Ta2WRh in Fm-3m, no. 225 was studied in GGA-PBEsol, where its volume equals 16 Å³/atom.
BaSe2S in P-421m (-1% uniaxial strain along [100]) was studied in HISS, where its calculated smallest direct gap equals 2.416 eV.
K2NaH3F6 in C2/m, no. 12 was studied in GGA-PBEsol, where its shear modulus (Hill average) equals 6.81 GPa, its Young's modulus (Hill average) equals 18.75 GPa, its highest zone-centre vibration of the computed cell equals 1627 cm⁻¹, its energy of mixing from KHF2 and NaHF2 in the R-3m structure equals 5.085 meV/atom, its Poisson's ratio (Hill average) equals 0.377 and its longitudinal speed of sound in a polycrystal equals 4.157 km/s.
PtCuPS2 in Cmc21, no. 36 was studied in PET-OMat-S (machine-learned potential), where its volume equals 17 Å³/atom.
Within r²SCAN+D4, Cu4AlGaS6 in Cm, no. 8 is found to have a density of states within about 0.4 eV of the Fermi level of 0.502 states/eV per atom.
In4AlSb5 in Imm2 was studied in GGA-PBEsol, where its energy of formation equals -0.1 eV/atom.
Within optB86b-vdW, BaSr3Br4I4 in I4mm, no. 107 (remark: doubtful: it includes the strain energy of another functional's geometry) is found to have an energy of formation of -2.3 eV/atom.
Within LDA, WSi5C6 in P3m1, no. 156 is found to have a calculated band gap of 0.0 eV.
Within SevenNet-l3i5 (machine-learned potential), K3MgCoBiO6 in C2 is found to have a bulk modulus of 77 GPa.
Within GGA-PBEsol, LiLa2CuO2S2 in P-4m2, no. 115 (remark: without LO-TO splitting) is found to have a top optical phonon of 482 cm-1.
Within r²SCAN, Pd3Au in I4/mmm, no. 139 (pressure: 2 GPa) is found to have a calculated band gap of 0.0 eV.
Ag3Al in P63/mmc was studied in r²SCAN, where its density of states within about 0.2 eV of the Fermi level equals 0.286 states/eV per atom.
Within HSE, MgNb2Ni3 in P4/mmm (+1.6% biaxial strain in the (001) plane, other dimensions held) is found to have a calculated band gap of 0.0 eV.
InGa3Al2P6 in Cm, no. 8 was studied in HSE, where its lowest optical phonon at the zone centre (negative if imaginary) equals 63.32 cm⁻¹.
Sr3Hf2PbO9 in P-3m1, no. 164 was studied in GGA-PBEsol, where its lowest optical phonon at the zone centre (negative if imaginary) equals -151.7 cm⁻¹, its mean electronic relative permittivity equals 4.641, its long-wavelength refractive index (mean over directions) equals 2.154 and its birefringence (extraordinary less ordinary index) equals -0.003.
Ba3LaO4 in C2/m was studied in SOGGA, where its density of states within about 0.4 eV of the Fermi level equals 0.220 states/eV per atom.
BaZnGa in Imm2, no. 44 was studied in r²SCAN+D3(BJ)+SOC, where its volume equals 25 Å³/atom.
Cs2Cu2SSe in Amm2, no. 38 was studied in r²SCAN+D3(BJ)-ATM, where its static permittivity equals 7.
In the lab, MgTa2O6 (P42/mnm) shows an optical gap of 4.28 eV (at an unstated temperature, from the absorption edge in transmission, on a single crystal). MgTa2O6 in Imm2, no. 44 was studied in HSE, where its calculated smallest direct gap equals 4.633 eV.
Within GGA-PBEsol, Mn2RhB2 in Cmmm, no. 65 is found to have a lowest optical phonon at the zone centre (negative if imaginary) of 137.8 cm⁻¹.
Within GGA-PBEsol, Zr2N2Te in P63/mmc, no. 194 is found to have a density of states within about 0.2 eV of the Fermi level of 0.121 states/eV per atom, a shear modulus (Hill average) of 66.99 GPa, a Young's modulus (Hill average) of 173.9 GPa, an elastic constant C11 of 238.2 GPa, an elastic constant C12 of 131.3 GPa and an elastic constant C13 of 85.31 GPa.
Within r²SCAN, AlGa2PAs2 in I-4m2, no. 119 ([100] axis strained by +3%, remaining dimensions unchanged) is found to have an energy relative to the unstrained cell of 9.129 meV/atom and a uniaxial stress, positive in tension of 4.273 GPa.
CaAl2Si2O8 in P-3 was studied in r²SCAN0, where its calculated smallest direct gap equals 7.980 eV.
Within LDA, PdBi2 in Cmce is found to have a density of states within about 0.2 eV of the Fermi level of 0.473 states/eV per atom.
Within r²SCAN, HfV3N4 in I4/mmm, no. 139 is found to have a density of states within about 0.2 eV of the Fermi level of 0.829 states/eV per atom.
Within HSE, Sn2CN4 in Aea2 (-1.2% uniaxial strain along [001]) is found to have a calculated smallest direct gap of 3.069 eV.
Within GGA-PBEsol, CaMg2AsP in P-3m1, no. 164 (2:2 superlattice) is found to have an elastic constant C33 of 93.41 GPa, an elastic constant C44 of 45.42 GPa, a Poisson's ratio (Hill average) of 0.211, a longitudinal speed of sound in a polycrystal of 6.147 km/s, a transverse speed of sound in a polycrystal of 3.719 km/s and an elastic Debye temperature of 436.6 K.
Sc2TeSe3 in P-4m2 was studied in r²SCAN, where its density of states within about 0.2 eV of the Fermi level equals 0.217 states/eV per atom.
Ti3Mo2Al in P4/mmm, no. 123 was studied in r²SCAN, where its phonon-limited resistivity at 300 K equals 30 μΩ cm.
Within r²SCAN, HfFeIrIn in F-43m (+2.4% biaxial strain in the (110) plane) is found to have a density of states within about 0.2 eV of the Fermi level of 0.214 states/eV per atom, a mean Fermi velocity of 2.021 10⁵ m/s, an energy relative to the unstrained cell of 20.54 meV/atom and a mean in-plane stress, positive in tension of 8.139 GPa.
HfTaCSb in P63mc, no. 186 (at the lattice parameters of HfZrCSb) was studied in GGA-PBEsol, where its density of states within about 0.2 eV of the Fermi level equals 0.469 states/eV per atom.
Within BEEF-vdW, Sb2OSSe in C2/m is found to have a mean electron mass of 0.41 m_e.